Within GGA-PBEsol, NbZrCN in R3m, #160 (on the lattice of HfZrCN) is found to have a density of states within about 0.2 eV of the Fermi level of 0.347 states/eV per atom and a mean Fermi velocity of 6.383 10⁵ m/s.
BiTaC₂ in P3m1, #156 (on the lattice of BiVC2) was studied in rev-vdW-DF2, where its density of states within about 0.4 eV of the Fermi level equals 0.355 states/eV per atom.
Y₃Cr₂Si₃ in Cmcm, #63 was studied in GGA-PBE, where its magnetic moment equals 0.6 μB/atom.
A sheet of VNi₃Te₈ was studied in GGA-PBEsol (remark: not the ground state), where its density of states within about 0.2 eV of the Fermi level equals 0.680 states/eV per atom, its spin polarisation near the Fermi level equals 14.34 % and its largest spin moment on one atom equals 0.796 μB.
ordered Ni₂Ge₀.₅Sn₀.₅ in P6̄m2, #187 was studied in GGA-PBEsol, where its volume equals 12 Å³/atom.
ScGaAl2N4 in Pm was studied in WC, where its theoretical band gap equals 3.2 eV.
CuPt-ordered InAs₀.₅Sb₀.₅ was studied in GGA-PBE, where its lattice constant a equals 4.536 Å, its lattice constant c equals 22.24 Å, its density equals 5.358 g/cm³ and its mean distance to the nearest neighbour equals 2.731 Å.
zincblende MnN in F4̄3m, #216 (+1% biaxial strain in the (110) plane) was studied in r2SCAN meta-GGA, where its volume equals 10 Å³/atom.
Within PET-OMat-S (machine-learned potential), wurtzite CdO is found to have a lowest optical phonon at the zone centre (negative if imaginary) of 65.24 cm⁻¹.
Within GGA-PBE, W in Im3̄m, #229 is found to have a density of states within about 0.2 eV of the Fermi level of 0.447 states/eV per atom, a mean Fermi velocity of 7.859 10⁵ m/s, a shear modulus (Hill average) of 148.9 GPa, a Young's modulus (Hill average) of 384.1 GPa, an elastic constant C11 of 513.8 GPa and an elastic constant C12 of 198.5 GPa. When W (Im-3m) is measured, the shear modulus is 161 GPa (bcc), the Young's modulus is 410 GPa (bcc, 293 K), the C11 is 522.7 GPa (bcc, 298 K) and the C12 is 198 GPa (cubic, single crystal, 293 K).
Within PET-MAD-S 1.6+D3(BJ) (machine-learned potential), YLuO3 in R3c (-1.5% uniaxial strain along [11-20]) is found to have a volume of 14 Å³/atom.
Within GGA-PBEsol, ordered Hg₀.₈Cd₀.₂Se₀.₂Te₀.₈ in I4̄, #82 is found to have a lowest optical phonon at the zone centre (negative if imaginary) of 29.85 cm⁻¹.
Within GGA-PBEsol, kesterite Cu₂ZnSnSe₄ (-0.75% biaxial strain in the (001) plane) (remark: doubtful) is found to have a mean in-plane stress, positive in tension of -0.543 GPa.
CuMgS₂ in P4̄m2, #115 was studied in PET-OMat-S (machine-learned potential) (remark: without LO-TO splitting), where its highest zone-center phonon equals 336 cm-1.
A sheet of TaWS₄ was studied in MACE-MPA-0 (machine-learned potential) (remark: without LO-TO splitting), where its highest zone-center phonon equals 384 cm-1.
Within SevenNet-l3i5 (machine-learned potential), rocksalt BP is found to have a volume of 11 Å³/atom. When BP (F-43m) is measured, the volume is 11.68 Å³/atom (diffraction).
ordered ZnSe₀.₇₅Te₀.₂₅ in Cm, #8 (+3% uniaxial strain along [010]) was studied in DFT-LDA, where its volume equals 23 Å³/atom.
Within optB88-vdW, ordered In₀.₇₅Ga₀.₂₅Te in I422, #97 (-0.8% uniaxial strain along [001]) is found to have a theoretical band gap of 0.2 eV.
BaSn3O4 in Cm (at 2 GPa) was studied in rev-vdW-DF2, where its electron effective mass equals 0.42 m_e.
MnVAs2Br2 in Pm was studied in SevenNet-0 (machine-learned potential) (remark: doubtful: it relaxed to a cell whose proportions differ from the given one's by over 8%; without LO-TO splitting), where its highest zone-center phonon equals 280 cm-1.
Within CHGNet 0.3.0 (machine-learned potential), rock-salt ZnS in Fm-3m (remark: without LO-TO splitting) is found to have a highest zone-center phonon of 41 cm-1. Measurements on ZnS (F-43m) find a highest zone-centre phonon of 278 cm⁻¹ (at 16 K, by Raman scattering).
Within MS2, ordered Sn₀.₂₅Si₀.₂₅Ge₀.₅O₂ in P1̄, #2 (-0.5% biaxial strain in the (001) plane) is found to have a hole mass (harmonic mean over directions) of 1.358 m_e, an energy relative to the unstrained cell of 0.643 meV/atom and a mean in-plane stress, positive in tension of -2.182 GPa.
Within optB88-vdW, ordered SnSi₁.₅Ge₀.₅C₂ in R3m, #160 (at 6 GPa) is found to have a theoretical band gap of 0.0 eV.
Within SevenNet-l3i5 (machine-learned potential), tetragonal ZrO₂ (-1.5% biaxial strain in the (001) plane) is found to have an energy relative to the unstrained cell of 8.579 meV/atom and a mean in-plane stress, positive in tension of -7.823 GPa.